First-principles data

Formula	Symmetry	Case	Method	Remark	Cell volume per atom [A^3/atom]	experiment
BaPdRuGe2	I-4m2	-	DFT-r2SCAN	-	21.7	-
In4TeS	Amm2	-	DFT-r2SCAN	-	28.2	-
Hf2Pd2Ni2ZnGa	P-4m2, #115	(2,2) superlattice	OFR2	-	14.7	-
wurtzite MgS	P63mc	-	PET-OMat-S (machine-learned potential)	-	23.1	MgS (Fm-3m): volume 17.61 Å³/atom (diffraction)
MgCoPtIn	P4/mmm, #123	(2,2) superlattice	DFT-r2SCAN	-	15.3	-
zinc thiogallate	P-42m, #111	-	DFT-HSE06	-	20.9	-
Ta4ReWMnCr	Pmm2, #25	(3,3) superlattice	DFT-HSE06	-	15.5	-
KGdS2	R-3m	-	DFT-PBEsol	-	25.6	volume 26.29 Å³/atom (293 K, diffraction)
SrZnIn2Pb	I4mm, #107	-	DFT-PBEsol	-	27.0	-
MgMnW2O8	P2, #3	(1,1) superlattice	r2SCAN+rVV10	not the ground state	11.0	-
Pd4GeSi	P4/mmm	-	DFT-PBEsol	-	15.6	-
copper indium telluride	Pmn2_1, #31	-	PET-OMat-S (machine-learned potential)	-	31.3	CuInTe2 (I-42d): volume 29.33 Å³/atom (diffraction)
aluminum selenide	Imm2, #44	-	DFT-r2SCAN	-	25.4	Al2Se3 (Cc): volume 24.63 Å³/atom (diffraction)
BaSrAu3Al4As	P-4m2, #115	(2,2) superlattice	DFT-r2SCAN	-	22.0	-
BaSr2TeS2	Cc, #9	-	DFT-PBEsol	-	31.5	-
YBiIn2O6	P-3m1, #164	(1,1) superlattice	DFT-PBEsol	-	14.6	-
MoWSiGe3	Cm, #8	(2,2) superlattice	DFT-PBEsol	-	14.5	-
Nb3Ta2Mo2	R-3m, #166	-	r2SCAN+D3(BJ)	-	17.0	-
O1-lithium titanium disulfide	-	-	r2SCAN+rVV10	-	15.7	volume 16.03 Å³/atom (diffraction)
Ba6SnGeO2	Pmma, #51	(2,2) superlattice	DFT-r2SCAN	-	31.8	-
CsKCAs2	C2/m, #12	(4,4) superlattice	DFT-PBEsol	-	34.9	-
T-YTaO4	I41/a	-	SevenNet-0 (machine-learned potential)	-	12.7	YTaO4 (P2/c): volume 12.21 Å³/atom (diffraction)
Mg2Sn2SbPAs2	P1, #1	(2,2) superlattice	PET-MAD-S 1.6+D3(BJ) (machine-learned potential)	-	28.2	-
HfZrCdC	Amm2	1 + 1 superlattice	PET-OMat-S (machine-learned potential)	-	17.5	-
HfZrNi2Au2Si4	P-4m2, #115	(2,2) superlattice	DFT-HSE06	-	15.1	-
Hf2Ru2SiGe	P-6m2, #187	(1,1) superlattice	DFT-r2SCAN	-	16.2	-
HfZrIr3Ni3	Pmm2	1 + 1 superlattice	MACE-MPA-0 (machine-learned potential)	-	14.6	-
ScTaN2	R3m	-	DFT-HSE06	-	10.8	-
Ag2Sb2TeSe	P2_1/c, #14	(2,2) superlattice	DFT-PBEsol	-	30.2	-
V4AlInC2	P-3m1, #164	(2,2) superlattice	BEEF-vdW	-	12.8	-
CoSnPb	P4/nbm, #125	(2,2) superlattice	DFT-r2SCAN	-	19.4	-
FeCoNi2	P4/mmm, #123	-	DFT-PBEsol	-	10.6	-